Computed values

| crystal | symmetry | case | theory | remark | result | measured |
|---|---|---|---|---|---|---|
| Sn3Ge5 | P3m1 | - | GFN1-xTB (tight binding) | without LO-TO splitting | top zone-centre optical mode 237 cm⁻¹ | - |
| WMoS2Te2 | P3m1 | - | rev-vdW-DF2 | - | volume per atom 21.5 Å³/atom | - |
| InGaS2 | - | sheet | GGA-PBEsol | doubtful | valence band maximum below the vacuum level 6.19 eV | - |
| 1T-HfSe2 | P-3m1 | - | PBE+D3(BJ) | - | elastic modulus C33 46.33 GPa; elastic modulus C44 14.32 GPa; isotropic Poisson ratio (VRH) 0.204 | - |
| molybdenum monophosphide (MoP) | F-43m, No. 216 | - | GGA-PBE | - | net magnetization 0.46 μ_B/atom | - |
| Mn2SbPb | P-6m2, No. 187 | +1% (0001) biaxial strain | GGA-PBE | - | relative change in the (0001) interplanar spacing -0.731 % | - |
| CoNiC2O6 | R-3, No. 148 | +0.8% (10-10) biaxial strain | PET-OMat-S (machine-learned potential) | - | strain energy 0.858 meV per atom; ⟨σ∥⟩ (tension positive) 1.772 GPa | - |
| BaMoP2O8 | C2/m, No. 12 | -0.8% (001) biaxial strain | PET-OMat-S (machine-learned potential) | - | strain energy 0.737 meV per atom; ⟨σ∥⟩ (tension positive) -1.016 GPa | - |
| SnMgO2 | - | sheet, -1% biaxial strain in its plane | GGA-PBE | - | calculated lowest direct band-gap energy E_dir 2.328 eV | - |
| elemental tin (Sn) | Fd-3m, No. 227 | at a pressure of 8 GPa | GGA-PBE | - | Hill-averaged shear modulus GH 21.83 GPa; isotropic Young's modulus in the Voigt–Reuss–Hill (VRH) scheme 59.47 GPa; elastic modulus C11 90.81 GPa; elastic modulus C12 62.42 GPa; elastic modulus C44 29.13 GPa | Sn (Fd-3m) at ambient pressure: C11 69 GPa (semiconducting form), C44 36.2 GPa (inelastic neutron scattering); Sn (I41/amd) at ambient pressure: shear modulus 17.2 GPa; Sn (gray tin, Fd-3m) at ambient pressure: C12 29.3 GPa (300 K); Sn (tetragonal, I41/amd) at ambient pressure: Young's modulus 49.9 GPa |
| tungsten diphosphide (WP2) | Cmc2_1, No. 36 | uniaxially strained by -2.4% along [100] | PET-OMAD-S (machine-learned potential) | - | strain energy 5.977 meV per atom; stress along the uniaxial loading direction (positive for tension) -5.366 GPa | - |
| diamond (carbon) | - | - | GW (G₀W₀@LDA) | - | calculated E_gap 5.59 eV | band gap 5.48 eV (diamond, 0 K) |
| aluminium nitride (AlN) | - | sheet | r²SCAN+D3(BJ)-ATM | without LO-TO splitting | top zone-centre optical mode 888 cm⁻¹ | - |
| NaBiRu2O6 | P4mm, No. 99 | - | revTPSS | doubtful | net magnetization 0.08 μ_B/atom | - |
| Mg2SnGeO6 | R3 | - | GGA-PBE | - | volume per atom 10.9 Å³/atom | - |
| magnesium hafnate (MgHfO3) | R3c, No. 161 | - | GGA-PBEsol | - | calculated density 7.406 g/cm3; avg. NN distance rNN 2.028 Å; length of lattice vector a 5.250 Å; lattice constant c 14.14 Å; mean distance d_avg of the 3 nearest atoms from the Mg site 2.047 Å | - |
| TiWO5 | I4mm | - | PET-OMAD-S (machine-learned potential) | - | volume per atom 17.4 Å³/atom | - |
| D022 VPd3 | - | -1.2% (001) biaxial strain | GGA-PBEsol | - | net magnetization 0.09 μ_B/atom | - |
| LuSi2NbO8 | I-4m2, No. 119 | +3% (001) biaxial strain | GGA-PBE | - | strain energy 19.23 meV per atom; ⟨σ∥⟩ (tension positive) 8.521 GPa | - |
| SnSiGe2 | I-42d | -1.5% biaxial strain in the (001) plane | GGA-PBE | - | calculated lowest direct band-gap energy E_dir 0.660 eV | - |
| Ba2NiB6O12 | R-3, No. 148 | - | GGA-PBE | doubtful | direction-averaged hole mass mh (harmonic mean) 6.223 mₑ | - |
| BiVC2 | P6_3mc, No. 186 | - | PBE+D3(BJ) | doubtful | lattice constant c 13.63 Å | - |
| copper antimony diselenide (CuSbSe2) | P4mm, No. 99 | - | PBE+D3(BJ) | - | formation energy from the elements -0.01 eV/atom | CuSbSe2 (Pnma): formation enthalpy -98.49 kJ/mol (powder, 298 K, EMF) |
| Nb2O5 | P2/m | - | r²SCAN+rVV10 | - | relative energy E_rel (reference: I4/mmm structure) -171.9 meV per atom | - |
| Pb2STe | Pm, No. 6 | - | GGA-PBEsol | - | average distance from the Pb site to its first coordination shell 2.830 Å | - |
| cubic argentous oxide | - | - | GGA-PBEsol | - | elastic modulus C11 89.56 GPa; elastic modulus C12 87.31 GPa; elastic modulus C44 -2.15 GPa | - |
| Mg3CdZn2Se6 | P3m1 | - | GGA-PBE | - | length of lattice vector a 4.200 Å; lattice constant c 20.63 Å; calculated density 4.162 g/cm3; avg. NN distance rNN 2.547 Å | - |
| GeSi2N4 | P2_1/m, No. 11 | in the unit cell of SnSi2N4 | HSE06@PBE | - | calculated E_gap 3.91 eV | - |
| Rb4CrPtF12 | R-3m, No. 166 | - | r²SCAN | doubtful: it includes the strain energy of another functional's geometry | formation energy from the elements -2.68 eV/atom | - |
| Sn4SeS7 | - | sheet | HSE06@PBE | doubtful | valence band maximum below the vacuum level 7.04 eV | - |
| indium(II) sulfide (InS) | - | sheet | DFT-LDA | - | effective mass of electrons 0.37 mₑ | - |
| LiCuO2 | C2/m, No. 12 | at a pressure of 2.5 GPa | optB88-vdW | doubtful: the gap is so narrow that the bands may be crossed or inverted | calculated E_gap 0.14 eV | - |